Computed values

1. monoclinic CaCdB₂O₅ [Pc, No. 7]: HSE06 calculated least direct gap 4.94 eV
2. monoclinic NaFe(AsO₄)(OH) [Cc, No. 9]: r2SCAN+U volume 11.1 Å³/atom
3. LiPN2 [I-42d]: r²SCAN volume 9.3 Å³/atom [experimental value: volume = 9.31 Å³/atom (diffraction)]
4. tetragonal LiCuB₂Se₄ [I4̄, No. 82]: r²SCAN formation energy -0.41 eV/atom
5. LuCo2Be4 [P42/mnm]: r²SCAN density 7.11 g/cm³, energy above competing phases 152 meV/atom, cohesive energy 4.20 eV/atom, states at Fermi level 0.45 per eV per atom
6. rhombohedral YOCl: r2SCAN+rVV10 exfoliation energy 12.9 meV/Å²
7. trigonal Hf₆N [P3̄1m, No. 162]: r²SCAN calculated band gap 0.00 eV
8. Sr2TeI2 [R-3m]: r2SCAN+rVV10 volume 41.9 Å³/atom
9. monoclinic Sr₂ZrReO₆ [P2₁/c, No. 14]: r²SCAN density 6.93 g/cm³, energy above competing phases 34 meV/atom, cohesive energy 6.34 eV/atom
10. tetragonal CsPb₂I₄Cl [I4/mcm, No. 140]: HSE06 calculated band gap 3.35 eV
11. cubic TlMnCl₃, transition: Néel: r2SCAN+rVV10 fit to orders, mean field mean-field Néel temperature by the fit to orders 297 K
12. orthorhombic Li₂VCl₄ [Imma, No. 74]: r2SCAN+U formation energy -1.87 eV/atom